DFT results

At the HISS level, tetragonal Sn2GaAgBa in I4mm, No. 107 shows a volume per atom of 26.4 Å³/atom. At the N12 level, rhombohedral Zn2Cd3STe4 in R3m, No. 160 shows a volume per atom of 30.0 Å³/atom. At the PET-OMat-S (machine-learned potential) level, orthorhombic Au4LaCa in Imm2, No. 44 shows a volume per atom of 23.7 Å³/atom. At the HSE06+D3(BJ) level, trigonal Sn2ZrS4Se2 in P3m1, No. 156 shows a volume per atom of 22.5 Å³/atom. At the GGA-PBEsol level, monoclinic GaAl2Zr6C3 in C2/m, No. 12 (ε_biax = -3% in the (001) plane) shows a volume per atom of 16.1 Å³/atom. At the GGA-PBEsol level, A15 Mo3Al in Pm-3n shows a volume per atom of 14.9 Å³/atom. At the r²SCAN+D3(BJ) level, trigonal ordered GaAs0.5Sb0.5 in P3m1, No. 156 ([11-20] axis strained uniaxially by +2.4%) shows a volume per atom of 25.7 Å³/atom. Measurements on PbO2 (P42/mnm) find a volume of 13.88 Å³/atom (diffraction). According to rSCAN, β-PbO2 in P42/mnm, No. 136 has a volume per atom of 14.2 Å³/atom. According to PET-OMAD-S (machine-learned potential), trigonal ordered Cd0.5Hg0.5Se in P3m1, No. 156 (superlattice, 3/3 stacking) has a volume per atom of 28.5 Å³/atom. At the AM05 level, tetragonal HgCa4O5 in I4/m, No. 87 shows a volume per atom of 13.8 Å³/atom. At the HSE level, monoclinic RbPBr6 in C2/m, No. 12 (ε_biax = +3% in the (001) plane) shows a volume per atom of 39.4 Å³/atom. According to r²SCAN, Zn5SSe4 in R3m (-2.4% biaxial strain in the (11-20) plane) has a volume per atom of 21.4 Å³/atom.